PBEsol+SOC gives the (110) face of Fe2Ni3Cu (P4/mmm) (3.5 Å thick layer) a magnetic moment of 1.34 μB per atom. GGA-PBEsol gives a (100) film of Hf3Si (about 11 Å thick, with Mn for the outermost Hf) a mean distance to the nearest neighbour of 2.656 Å, a height between the outermost atoms of 9.831 Å and a distance from a replaced site to the nearest atom of the rest of the film of 2.490 Å. TM gives Sc3In7 (P-1) a density of states within about 0.4 eV of the Fermi level of 0.525 states/eV per atom. HSE06+D3(BJ) predicts that LuScCl4Br2 (C2) has a calculated band gap of 4.85 eV. HLE16 gives a neutral Se vacancy defect (site 2 of 3) in a sheet of In4S2Se3Te (20-atom supercell) (remark: doubtful) an ionization energy of 7.49 eV. HSE gives the (11-20) face of Nb2CuCS2 (P3m1) (8.3 Å thick layer) a calculated band gap of 0.00 eV. HSE gives the (001) face of MgScZn3 (Cmcm) (8.7 Å thick layer) a calculated band gap of 0.00 eV. GGA-PBEsol predicts that substitutional Hg on the Tl site in Tl3CO3F (P63/m) (1 in every 12 substituted) has a lattice constant a of 7.471 Å, a lattice constant c of 5.949 Å, a mean distance from the doped site to its 8 nearest neighbours of 3.010 Å and a change in volume per atom of -0.212 %. HSE predicts that the (010) face of BeGeN2 (Pna21) (14.8 Å thick layer) has an ionization energy of 6.83 eV. Experimentally, CoB (Pnma) has a volume of 7.86 Å³/atom (diffraction). HISS predicts that cobalt monoboride (CoB) (Cmcm) has a volume of 7.4 Å³ per atom. SG4 predicts that the (100) surface of SrBe2N2 (I4/mcm) (11.2 Å film) has a calculated smallest direct gap of 1.738 eV. GGA-PBEsol gives VCr2Pt8 (Immm) a formation energy of -0.23 eV per atom. r²SCAN predicts that the (110) face of NaLiZnSe2 (C2/m) (7.6 Å thick layer) has an electron affinity of 2.70 eV. r2SCAN+D3(BJ) gives a neutral S vacancy (next to 1 Cd and 3 Zn) in CdZn3S3Se (Amm2) (32-atom cell, from the pure elements) a formation energy of 3.13 eV. r²SCAN predicts that a neutral Sb vacancy defect in Pd2AuSnSb (P3m1) (30-atom cell, μi = μi(pure element)) has a formation energy of 1.10 eV. GGA-PBEsol predicts that substitutional Mn on the Al site in Pt3Al (P4/mbm) (1 in every 8 substituted) has a substitution energy of 1.97 eV. GGA-PBEsol predicts that La4Ag3Cu (P4/mmm) has a volume of 25.5 Å³ per atom. DFT-LDA predicts that the (101) surface of Sr3Co2O4Cl2 (I4/mmm) (11.4 Å film) has a spin polarisation near the Fermi level of -81.47 % and a largest spin moment on one atom of 2.238 μB. DFT-LDA gives the (110) surface of FePtCu2 (P4mm) (5.7 Å film) a work function of 5.17 eV. EV93 gives the (100) surface of Cd3S2Te (Imm2) (4.3 Å film) a calculated band gap of 2.31 eV. DFT-LDA predicts that the (110) surface of RhPdZnGa (P4mm) (10.7 Å film) has a work function of 5.14 eV. TM predicts that Bi substituting for Ge in Ni2Ge (P63/mmc) (1 in 12) has a density of states within about 0.4 eV of the Fermi level of 0.591 states/eV per atom. GGA-PBEsol predicts that the (10-10) face of InSbTe2 (R-3m) (7.7 Å thick layer) has a surface energy of 0.35 J/m². HSE gives the (110) face of KNa2P (Fm-3m) (7.6 Å thick layer) an electron affinity of 2.66 eV.